cubic Laves phase ZrNi2 | PBEsol | volume 13.5 Å³ per atom; vs observed: volume = 13.84 Å³/atom (diffraction)
Al1 Ga2 Ir3 (P4/mmm) | PBEsol (remark: doubtful: the average over energy may be far from the value at the Fermi level itself, and can even change the other way) | density of states within about 0.4 eV of the Fermi level 0.389 states/eV per atom
Al3 Co4 Ga5 (P-43m) | BEEF-vdW | formation energy -0.18 eV per atom
B3 Cs1 H8 (Cmcm), neutral cesium vacancy defect, vs. pure elements, 72 atoms/cell | r²SCAN+rVV10 (remark: doubtful: it includes the strain energy of another functional's geometry) | formation energy 5.86 eV
C6 Ca1 (P63/mmc) | LDA | density of states within about 0.4 eV of the Fermi level 0.213 states/eV per atom
Be1 Hg2 Te5 Zn2 (Pm) | PET-OMAD-S (machine-learned potential) | volume 29.3 Å³ per atom
Al1 C1 Ce3 (R-3m), lead-for-aluminum substitution, 1 out of 7 | r2SCAN (remark: doubtful: it includes the strain energy of another functional's geometry) | substitution energy -1.29 eV
Bi2 S1 Se2 (Pnma), (010) facet, slab thickness = 8.1 Å | r2SCAN | surface energy 0.29 J/m²
Cr1 Mg5 O18 Si6 (P-1), intermediate pair configuration | HSE06 (remark: doubtful: the cells may differ in a second way, such as a distortion that only some of them made, so their differences needn't come from the stated change) | interaction energy of the pair (negative for attraction) -0.047 eV
Ga2 Rh2 Sr1 (P4/nmm), (100) facet, slab thickness = 6.5 Å | HSE06 | density of states within about 0.2 eV of the Fermi level 0.357 states/eV per atom
Ni1 Si1 Ti1 (F-43m) | GW (G₀W₀@PBEsol) | theoretical band gap 1.07 eV
Hf1 Mo1 Pt4 Si6 (Pm) | r²SCAN+D3(BJ) | density of states within about 0.4 eV of the Fermi level 0.260 states/eV per atom
Br1 F2 Na1 Sn1 (P21/m), (010) facet, slab thickness = 6.1 Å | LDA | ionization energy 5.82 eV
Au1 Pd1 Si2 Sr1 (I-4m2), gallium-for-silicon substitution, 1 out of 10 | vdW-DF2 | substitution energy -0.39 eV
Sb2 Se1 Te2 (P-1), sulfur-for-selenium substitution (3-fold site), 1 out of 6 | r²SCAN+D3(BJ) | lattice constant a 4.191 Å | lattice constant b 11.07 Å | lattice constant c 11.32 Å | mean distance from the doped site to its 3 nearest neighbours 2.681 Å | change in volume per atom -0.337 %
Pt1 S2 (Pbca), free-standing 2D crystal, 4 layers thick | sX-LDA | electron affinity 4.09 eV
Ca1 F2 (Fm-3m), copper-for-calcium substitution, 1 out of 8 | vdW-DF2 (remark: doubtful) | theoretical widest gap near the Fermi level 4.091 eV; vs observed: undoped Ca1 F2 (Fm-3m): band gap = 12.0 eV (approximate value)
Bi1 N1 O4 (Aem2), free-standing 2D crystal, 1 layer thick | MACE-MPA-0+D3(BJ) (machine-learned potential) | formation energy -0.94 eV per atom
Al3 Cu1 Ni1 Pt1 (P3m1) | HSE06 | density of states within about 0.4 eV of the Fermi level 0.211 states/eV per atom
Cu2 Fr1 Rb1 Te2 (Cm) | PBEsol | bulk modulus 21 GPa
Ba2 Ge4 In1 Pt2 Sn1 (P4mm) | HSE06 | volume 23.3 Å³ per atom
kesterite-type Ag2ZnGeSe4, chlorine-for-selenium substitution, 1 out of 16 | PBEsol | net spin moment of the cell 0.926 μB | largest spin moment on one atom 0.168 μB
Zr2Sn (Pnma), (100) surface, 8.9 Å film | r²SCAN+SOC | theoretical band gap 0.00 eV
Al1 Ti7 (Fm-3m), neutral aluminum-on-titanium antisite defect (next to 2 Al and 10 Ti), calculated in a cell of 32 atoms | r2SCAN | density of states within about 0.4 eV of the Fermi level 1.333 states/eV per atom